First-principles data

- orthorhombic B3P2As [Imm2, No. 44], tin replacing arsenic, 1 in 5: r2SCAN substitution energy 2.64 eV
- (11-20)-oriented trigonal Ga3NPAs surface [P3m1, No. 156], 3.7 Å film: PBE ionization potential 5.63 eV
- monoclinic cadmium tin oxide Cd2Sn3O8 [C2/m, No. 12], neutral antisite cadmium on the tin sublattice (site 2 of 2), 26-atom cell, from the pure elements: MACE-MPA-0 (machine-learned potential) defect formation energy 4.72 eV
- tetragonal CuBiOTe [P4/nmm, No. 129], neutral vacant tellurium site, 32-atom cell: PBEsol density of states within about 0.4 eV of the Fermi level 0.137 states/eV per atom
- monoclinic Zr3S4Se2 [C2/m, No. 12]: HSE06@PBE (remark: doubtful: the step to a band edge, which was taken from another method's bands, may not hold here) calculated band gap 1.33 eV
- (010)-oriented monoclinic SiO2 surface [Cc, No. 9], 4.4 Å film: PBEsol electron affinity 2.87 eV [measured: SiO2 (phase not stated): electron affinity = 0.9 eV]
- cubic diamond (C): PBEsol volume 5.6 Å³ per atom [measured: volume = 5.67 Å³/atom (diffraction)]
- PtSi, (100) film, about 11 Å thick, with Al for the outermost Si: PBEsol work function 4.35 eV